Formula; Space group; System; Theory; Remark; Result; measured
BiS3Sb; -; nanosheet; DFT-PBE; -; directionally averaged hole effective mass (harmonic mean) 0.692 m_e; -
monoclinic Se4SiSn; C2; (001) plane strained biaxially by +1%, remaining dimensions unchanged; HSE06@PBE; -; calculated band-gap energy 1.78 eV; -
hexagonal As2CoLi6; P-62m; -; PET-OMat-S (machine-learned potential); -; mean atomic volume 14.8 Å³ per atom; -
cubic Au3Sb4Y3; I-43d; +2.4% equibiaxial strain in (001); DFT-PBEsol; -; mean atomic volume 24.2 Å³ per atom; unstrained Au3Sb4Y3 (I-43d): volume = 23.66 Å³/atom (diffraction)
trigonal AuCuSn2; P-3m1; (0001) plane strained biaxially by +3%, remaining dimensions unchanged; DFT-PBEsol; -; "near-Fermi-level density of states (DOS, window half-width ≈ 0.4 eV) 0.356 states/eV per atom; energy relative to the unstrained structure 20.78 meV/atom; ⟨σ∥⟩ (tension positive) 5.256 GPa"; -
CaCuOS; Pmmm; -; DFT (LDA); -; avg. Fermi velocity vF 5.868 10⁵ m/s; -
Co2PdNiP2; P-62m; -; SevenNet-l3i5 (machine-learned potential); -; minimum optical phonon frequency ω_min at the Γ point (imaginary modes negative) -146.8 cm^-1; -
cubic CoHf4Ir3Sb4; P-43m; -3% uniaxial strain parallel to [111]; DFT-r2SCAN; -; mean atomic volume 19.9 Å³ per atom; -
orthorhombic FeMnPt2; Pmmm; -1% uniaxial strain parallel to [010]; DFT-PBEsol; -; magnetic moment per atom 0.00 μ_B/atom; -
MgZnO2; P3m1; at 10 GPa; PBEsol+D4; -; calculated band-gap energy 1.81 eV; MgZnO2 (alloy, P63mc): band gap = 4.5 eV (film)
rock-salt MgS; Fm-3m; -; GW (G0W0 from PBE); -; calculated band-gap energy 4.27 eV; -
monoclinic Al3NPSb; Cm; -; DFT-PBEsol; -; calculated band-gap energy 0.00 eV; -
orthorhombic HfSi4TiV2; Pmmm; -; DFT-PBEsol; -; formation energy from the elements -0.43 eV/atom; -
Ti4CN3; Pm-3m; -; PET-MAD-S 1.6 (machine-learned potential); without LO-TO splitting; top zone-centre optical mode 569 cm^-1; -
rhombohedral copper(I) gallium oxide; R3m; at a pressure of 6 GPa; r2SCAN+D4; -; "near-Fermi-level density of states (DOS, window half-width ≈ 0.2 eV) 0.349 states/eV per atom; avg. Fermi velocity vF 1.763 10⁵ m/s"; -
LiAgS2; Pnnm; -; optB86b-vdW; doubtful: it includes the strain energy of another functional's geometry; formation energy from the elements -0.51 eV/atom; -